First-principles data

Task: estimate the DFT (LDA) result for rock-salt ZnO (Fm-3m) (-0.5% biaxial strain in the (001) plane) (remark: without LO-TO splitting).
Answer: maximum zone-center phonon frequency (no LO-TO splitting) 263 cm⁻¹
In the lab, unstrained ZnO (P63mc) shows a highest zone-centre phonon of 551.7 cm⁻¹ (single crystal, 10 K, inelastic neutron scattering).

Task: estimate the DFT-r2SCAN result for Ru$_{2}$PtNi (No. 156).
Answer: ⟨v$_{F}$⟩ 3.301 10⁵ m/s